First-principles data

| Formula | Symmetry | experiment | Functional | Remark | Atomic volume [Å³ per atom] |
|---|---|---|---|---|---|
| Mo$_{3}$Rh | Pm$\bar{3}$n, cubic | - | MACE-MPA-0 (machine-learned potential) | - | 15.4 |
| YSc$_{2}$GaO | Cmcm, orthorhombic | - | HSE06 | - | 18.2 |
| Co$_{2}$Ga$_{2}$Sn | P$\bar{3}$m1, trigonal | - | MACE-MPA-0 (machine-learned potential) | - | 15.4 |
| Sr4Sn2SbP3 | Cm | - | HSE06 | - | 29.3 |
| Mn2Fe5Co | P3m1 | - | MEAM (force field) | - | 11.8 |
| VAlO$_{3}$ | P2$_{1}$/m, monoclinic | - | r2SCAN | not the ground state | 10.8 |
| CdZnO2 | Pna21 | - | HSE06 | - | 13.9 |
| RhNiZn$_{2}$ | Fm$\bar{3}$m, cubic | - | vdW-DF3-opt2 | - | 12.5 |
| GeTaO3 | C2 | - | mBEEF | - | 15.8 |
| perovskite neodymium scandate | - | volume = 12.91 Å³/atom (diffraction) | PBEsol | - | 12.6 |
| Cd$_{2}$Zn$_{4}$STe$_{4}$Se | Cm, monoclinic | - | Stillinger-Weber (force field) | - | 27.6 |
| MoW$_{3}$O$_{6}$ | R3, rhombohedral | - | PBEsol | - | 10.5 |
| Ti$_{4}$GeC$_{2}$S | Amm2, orthorhombic | - | PBEsol | - | 12.6 |
| FeRhS$_{4}$ | P2$_{1}$/c, monoclinic | - | PBEsol | - | 13.7 |
| Pb$_{3}$Zn$_{2}$Sn$_{3}$S$_{8}$ | Cm, monoclinic | - | PBEsol | - | 23.1 |
| CsSnBi | Cmc2$_{1}$, orthorhombic | - | PBEsol | - | 42.2 |
| orthorhombic barium orthosilicate | Pnma, orthorhombic | volume = 15.84 Å³/atom (diffraction) | MACE-MPA-0 (machine-learned potential) | - | 16.7 |
| Th$_{3}$ZrN$_{4}$I$_{4}$ | I4mm, tetragonal | - | rev-vdW-DF2 | - | 25.1 |
| Cd3Zn5O8 | Pm | - | SevenNet-l3i5 (machine-learned potential) | - | 14.0 |
| lead hafnate (PbHfO$_{3}$) | P2$_{1}$/m, monoclinic | PbHfO3 (Pbam): volume = 14.10 Å³/atom (100 K, diffraction) | HSE06 | - | 15.1 |
| Sr$_{2}$Sc$_{2}$Ag$_{2}$TeSe$_{5}$ | Cm, monoclinic | - | r2SCAN | - | 25.7 |
| CaLa2RhS6 | R-3 | - | PBEsol | - | 21.9 |
| Co$_{2}$Sb$_{3}$ | R$\bar{3}$c, rhombohedral | - | PET-OMat-S (machine-learned potential) | - | 19.5 |
| Al$_{2}$CeIn$_{6}$Pd$_{2}$ | C2/m, No. 12 | - | PBEsol | - | 21.2 |
| YFe$_{4}$Si$_{2}$ | P4$_{2}$/mnm, tetragonal | - | PBEsol | - | 12.9 |
| orthorhombic CaGe$_{2}$O$_{5}$ | - | CaGe2O5 (P1): volume = 11.28 Å³/atom (diffraction) | PBEsol | - | 10.9 |
| PtSeTe | C2/m, monoclinic | - | PBEsol | - | 22.6 |
| LaPd$_{2}$GeSb | P4/nmm, tetragonal | - | PBEsol | - | 20.5 |
| Co$_{2}$NiGa$_{3}$ | P4/mmm, tetragonal | - | PET-OMat-S (machine-learned potential) | - | 12.1 |
| Ti3Ru | Immm | - | LDA | - | 14.7 |
| Hf$_{2}$CoNiGe$_{4}$ | Pm, monoclinic | - | PBEsol | - | 15.1 |
| Li$_{3}$AcP$_{2}$ | P$\bar{3}$m1, trigonal | - | SCAN+rVV10 | - | 18.7 |